tetragonal ZrAg2Ga (I4/mmm) by PET-OMAD-S (machine-learned potential) -> average volume per atom 17.7 Å³/atom
monoclinic SrN3F (P21/m) by r²SCAN -> theoretical density 3.423 g/cc, mean nearest-neighbor separation 1.679 Å, a 5.572 Å, lattice parameter b 3.910 Å, c-axis length 6.724 Å, β angle of the conventional unit cell 100.1 °
CdMg3S3Se (R3m) by r2SCAN+D3(BJ)-ATM (remark: doubtful: it includes the strain energy of another functional's geometry) -> formation energy -1.42 eV atom⁻¹
trigonal SrZrAu2Zn2 (P-3m1) by HSE -> average volume per atom 21.9 Å³/atom
SrGaAlTeSe3 (Aem2), on the lattice of SrInAlTeSe3 by HSE -> calculated smallest valence-to-conduction band gap at the same k-point 2.237 eV
monoclinic K2Li4LaAcAs4 (C2/m), ε_biax = +1% in the (001) plane by GGA-PBEsol -> energy difference ΔE with respect to the unstrained lattice 1.022 meV atom⁻¹, mean in-plane stress σ_∥ (positive = tensile) 0.654 GPa
orthorhombic Mg5Y (Cmmm), sheared by +3.6% between the [001] and [100] axes by GGA-PBEsol -> DOS near E_F (about ±0.2 eV) 0.604 states/eV per atom, energy difference ΔE with respect to the unstrained lattice 3.148 meV atom⁻¹, stress in shear 1.190 GPa
RuRh3Sn8 (P422) by GGA-PBEsol (remark: doubtful) -> mixing enthalpy with respect to I4/mcm RuSn2 and I4/mcm RhSn2 -3.476 meV atom⁻¹
In2GaAlSb3As (P1), +2% biaxial strain in the (001) plane by GGA-PBEsol -> average volume per atom 30.4 Å³/atom
zinc-blende NiN, fixed MnN cell by PBEsol+DMFT -> maximum dynamically screened moment of a d shell in the paramagnetic state 0.118 Bohr magnetons, max. instantaneous d moment 1.269 Bohr magnetons, QP mass enhancement 1.265
Cs2MgGeTe4 (I-42m) by r²SCAN -> average volume per atom 39.1 Å³/atom
tetragonal LaTaO4 (I41/a) by r2SCAN+D3(BJ)-ATM -> static k value 15.9; vs observed: LaTaO4 (monoclinic P21/c): static permittivity 21.2 (ceramic, 300 K, infrared reflectivity fit)
triclinic SnPbGe2Si8 (P1), ε_biax = +2.4% in the (010) plane by PET-OMat-S (machine-learned potential) -> lowest ω_opt(Γ) (< 0 if imaginary) 57.68 cm-1
cubic CaPdF6 (Fm-3m), ε_biax = +2% in the (111) plane by GGA-PBEsol -> average volume per atom 17.8 Å³/atom; vs observed: unstrained CaPdF6 (R-3): volume 14.18 Å³/atom (diffraction)
monoclinic Mg3HgS2SeTe (Cm) by r²SCAN -> largest normal-mode wavenumber at the simulation cell's Brillouin-zone center 327.6 cm-1, mixing enthalpy with respect to Cm Hg4S2SeTe and Cm Mg4S2SeTe 31.39 meV atom⁻¹
YW2B6 (P6/mmm) by MACE-MPA-0 (machine-learned potential) -> polycrystalline shear modulus in the Voigt-Reuss-Hill approximation 165.1 GPa, polycrystalline Young's modulus (Hill) 401.3 GPa, elastic stiffness coefficient c11 502.5 GPa, elastic stiffness coefficient c12 93.53 GPa, elastic stiffness coefficient c13 141.0 GPa, elastic stiffness coefficient c33 367.1 GPa